Ag2Zn(SCN)4 (C2/c): theory against experiment

### Volume
| source | value | notes |
|---|---|---|
| r²SCAN+rVV10 | 18.75 Å³/atom | calculated |
| PBEsol | 20.06 Å³/atom | calculated |
| r2SCAN | 20.23 Å³/atom | calculated |
| PET-OMat-S (machine-learned potential) | 22.46 Å³/atom | calculated |
| expt. | 19.50 Å³/atom | 178 K, diffraction |